First-principles data

[DFT-PBEsol] c-boron arsenide, at 5 GPa (remark: without LO-TO splitting): top zone-centre optical mode = 716 1/cm; vs experimental value: BAs (zinc blende, F-43m) at ambient pressure: highest zone-centre phonon 698 cm⁻¹ (single crystal, 294 K, Raman spectroscopy)
[DFT-PBEsol] W4Al2CN (P-3m1) (remark: without LO-TO splitting): top zone-centre optical mode = 744 1/cm